Calculated properties

According to DFT (LDA), ZnSnF₆ [Pm] (ε_biax = -4.5% in the (100) plane) has a theoretical VBM–CBM gap of 1.50 eV.
According to HSE06@PBE, CdZnS₂ [P3m1] has a theoretical VBM–CBM gap of 2.43 eV.
Experimentally, unstrained SrTiO3 (perovskite, I4/mcm) has a band gap of 3.26 eV (single crystal, 3 K, optical absorption). At the PBE0 level, tetragonal SrTiO3 [I4/mcm] (-3% biaxial strain in the (001) plane, other dimensions held) shows a theoretical VBM–CBM gap of 4.35 eV.
At the DFT (PBEsol) level, InGaSeTe [Ima2] (ε_biax = -3.6% in the (001) plane) shows a theoretical VBM–CBM gap of 0.00 eV.
At the HSE03 level, PbSnHf₂O₆ [P4/mmm] shows a theoretical VBM–CBM gap of 2.82 eV.
In experiments on unstrained Sr2TiO4 (I4/mmm), the band gap is 3.52 eV (powder, 295 K, diffuse reflectance). According to DFT (r2SCAN), Ruddlesden-Popper Sr₂TiO₄ (ε_biax = -1.5% in the (100) plane) has a theoretical VBM–CBM gap of 2.44 eV.
When Ni3P2O8 (P21/c) is measured, the band gap is 4.74 eV (powder, diffuse reflectance). According to mBJ, sarcopside-type Ni₃P₂O₈ [P2₁/c] has a theoretical VBM–CBM gap of 4.93 eV.
At the PBE+U level, MnPbO₄ [Cmmm] shows a theoretical VBM–CBM gap of 0.00 eV.